In2AlP2Sb [No. 44], (100) plane strained biaxially by +0.75%
functional: DFT-PBEsol
calculated smallest direct gap: 0.175 eV

β-quartz GeO2, at a pressure of 12 GPa
functional: HSE06@PBE
calculated smallest direct gap: 5.392 eV
measured: GeO2 (rutile, P42/mnm) at ambient pressure: band gap = 4.6 eV (single crystal, spectroscopic ellipsometry)